Pd2Co5 (space group C2/m, No. 12) by PBEsol → average volume per atom 11.7 Å³ per atom
Al5InAs3Sb3 (space group P3m1, No. 156) by PBEsol → average volume per atom 26.9 Å³ per atom
SiGe8C (space group R3m, No. 160) by PBEsol → average volume per atom 20.3 Å³ per atom
Zr2Ti3Ge4 (space group P21/c), +1.6% biaxial strain in the (001) plane by PET-OMat-S (machine-learned potential) → average volume per atom 17.7 Å³ per atom
Ni8LaCaSr2 (space group R3m, No. 160) by MACE-MPA-0 (machine-learned potential) → average volume per atom 16.7 Å³ per atom
Bi4Ba5 (space group Cmce, No. 64), under 0.5 GPa by PBEsol → average volume per atom 41.0 Å³ per atom
ordered HgS0.25Se0.75 (space group Pmm2, No. 25) by r2SCAN → average volume per atom 28.6 Å³ per atom
Ni2CoIr5 (space group I4/mmm, No. 139) by PBEsol → average volume per atom 12.9 Å³ per atom
Mn2NbB4 (space group Immm) by PET-OMat-S (machine-learned potential) → average volume per atom 8.9 Å³ per atom
AgFe2SbTe4 (space group I-42m) by PBEsol (remark: not the ground state; doubtful: two programs disagree under PBEsol) → average volume per atom 29.0 Å³ per atom
ZrHf2GeO8 (space group I-42m, No. 121) by PBEsol → average volume per atom 10.7 Å³ per atom
HfAg2SO6 (space group Fm-3m, No. 225), under 2.5 GPa by r2SCAN → average volume per atom 10.3 Å³ per atom
Pd3AuY2 (space group P4mm, No. 99) by r2SCAN → average volume per atom 19.5 Å³ per atom
Ru3WNbTi (space group P4mm, No. 99) by r2SCAN → average volume per atom 15.1 Å³ per atom
SmSF (space group P4/nmm), at 16 GPa by r2SCAN → average volume per atom 15.4 Å³ per atom; vs experimental value: SmSF (P4/nmm) at ambient pressure: volume = 17.29 Å³/atom (diffraction)
Mg2Ag3F7 (space group I4/mmm, No. 139), under 16 GPa by r2SCAN → average volume per atom 11.0 Å³ per atom
LaFCl2 (space group R3m), at 8 GPa by HSE06+D3 → average volume per atom 19.9 Å³ per atom
Si7C3 (space group Cm) by r2SCAN → average volume per atom 13.9 Å³ per atom
Sn2SSe (space group P-4m2) by GAM (remark: doubtful: it relaxed to a cell whose proportions differ from the given one's by over 8%) → average volume per atom 33.5 Å³ per atom
NiSiP2 (space group Ima2) by PBEsol → average volume per atom 16.6 Å³ per atom
CdSn2Se3 (space group Immm) by r2SCAN → average volume per atom 26.0 Å³ per atom
SnMgBr6 (space group P312, No. 149) by HSE06 → average volume per atom 28.5 Å³ per atom
In8N4P2SbAs (space group Cm, No. 8) by r2SCAN → average volume per atom 21.5 Å³ per atom
CrGa2TeO8 (space group Cmmm, No. 65), under biaxial strain of +2.4% in the (001) plane by SevenNet-0 (machine-learned potential) → average volume per atom 11.1 Å³ per atom
GaAl4P4As (space group R3m) by r2SCAN → average volume per atom 20.9 Å³ per atom
GaPdY (space group P-62m, No. 189) by r2SCAN → average volume per atom 19.6 Å³ per atom
CrKCs2F6 (space group Fm-3m, No. 225) by LDA+U → average volume per atom 16.7 Å³ per atom; vs experimental value: volume = 18.25 Å³/atom (diffraction)
ZnInI3 (space group C2/m, No. 12) by rev-vdW-DF2 → average volume per atom 38.2 Å³ per atom
TaNi3 (space group Pmmn), -1% biaxial strain in the (001) plane by PET-OMAD-S (machine-learned potential) → average volume per atom 11.8 Å³ per atom; vs experimental value: unstrained TaNi3 (Pmmn): volume = 12.22 Å³/atom (diffraction)
Ga2Sc3In2P7 (space group I4mm, No. 107) by r2SCAN → average volume per atom 19.1 Å³ per atom
ordered Sn0.8Ge0.2Te (space group R-3m, No. 166) by PET-OMat-S (machine-learned potential) → average volume per atom 31.6 Å³ per atom
Pb3S2Se (space group P63/mmc, No. 194) by r2SCAN → average volume per atom 33.5 Å³ per atom